Within HSE, SnTa2O6 (C2/m) (-0.8% biaxial strain in the (001) plane) is found to have a calculated Eg of 3.2 eV.
Pb3Mg2Se2Te3 (Immm) was studied in r²SCAN, where its calculated Eg equals 1.3 eV.
Within PBEsol+DMFT, FeSeO (P2_1/c) (-2.4% biaxial strain in the (100) plane) is found to have a calculated Eg of 0.6 eV.
Within PBE0, cubic MnCsCl3 is found to have a calculated Eg of 6.2 eV.
Within r2SCAN+D3(BJ), MgZn2O3 (P3m1) (+1.2% uniaxial strain along [11-20]) is found to have a calculated Eg of 1.7 eV. In the lab, MgZn2O3 (alloy, P63mc) shows a band gap of 3.99 eV (film, optical transmission).
Zr2CuAsP (P3m1) (at 2.5 GPa) was studied in AM05, where its calculated Eg equals 0.0 eV.
UCs2O4 (I4/mmm) was studied in r2SCANh, where its calculated Eg equals 3.1 eV.
CoIrZr (Imma) (-1.5% biaxial strain in the (010) plane) was studied in r²SCAN, where its calculated Eg equals 0.0 eV.
W3Ta5 (P4/mmm) (-2.4% uniaxial strain along [001]) was studied in SCAN, where its calculated Eg equals 0.0 eV.
RnF3 (P2_1/c) was studied in HSE06+D3(BJ), where its calculated Eg equals 4.3 eV.
Within r2SCAN+D3(BJ)-ATM, Si2HCl5 (P2_1/c) (at 0.5 GPa) is found to have a calculated Eg of 5.2 eV.
Within LDA (VWN), cubic TaNaO3 is found to have a calculated Eg of 2.2 eV. As measured, TaNaO3 (perovskite, Pnma) has a band gap of 4.0 eV (approximate).
Within rVV10, C4H6N2S2Si (Pmmn) is found to have a calculated Eg of 3.2 eV.
Within r²SCAN, Co3Ni (P63/mmc) (-1.6% uniaxial strain along [1-100]) is found to have a calculated Eg of 0.0 eV.
Within HSE, RhSr2CdO5 (Immm) (-2.25% biaxial strain in the (001) plane, other dimensions held) is found to have a calculated Eg of 0.0 eV.
Zr3Hf2N4 (P-3m1) (+3% biaxial strain in the (0001) plane, other dimensions held) was studied in r2SCAN-L, where its calculated Eg equals 0.0 eV.
Au12WMg3 (P4/mmm) was studied in HSE, where its calculated Eg equals 0.0 eV.
Within GW (G0W0@PBE), ε-FeSi (at 8 GPa) is found to have a calculated Eg of 0.3 eV. Experimentally, FeSi (B20 cubic chiral, P213) at ambient pressure has a band gap of 0.06 eV (single crystal, electrical resistivity).
C6H3F3 (C2/c) (at 6 GPa) was studied in HSE12, where its calculated Eg equals 5.5 eV.
Ga7AlTe8 (P3m1) (on the lattice of Ga7AlSe8) was studied in r2SCAN+D3(BJ), where its calculated Eg equals 0.3 eV.
Ta3Ni (Pm-3n) was studied in HSE03, where its calculated Eg equals 0.0 eV.
KHBr2 (I4/mcm) (+4.5% shear strain between [001] and [100]) was studied in GW (G0W0@r2SCAN), where its calculated Eg equals 6.9 eV.
Within HSE, ordered Ta0.2Nb0.8 (C2/m) is found to have a calculated Eg of 0.0 eV.
Within HSE, Te (P3_121) (+2.4% uniaxial strain along [0001]) is found to have a calculated Eg of 0.7 eV. Experimentally, unstrained Te (P3121) has a band gap of 0.33 eV (0 K).